Computed values

| crystal | space group | system | observed | functional | remark | result |
|---|---|---|---|---|---|---|
| Ca1 Ga2 | I4₁/amd | - | Ca1 Ga2 (P63/mmc): formation enthalpy = -116 kJ/mol (give or take 0.05, at 298 K, by liquid-gallium solution calorimetry) | DFT-r2SCAN | doubtful: it includes the strain energy of another functional's geometry | ΔHf -0.5 eV/atom |
| Co1 Ni1 Si4 | R3̄m | +4.5% uniaxial strain along [0001] | - | GFN1-xTB (tight binding) | - | strain energy per atom 8.353 meV per atom; uniaxial stress (+ tensile, − compressive) 3.503 GPa |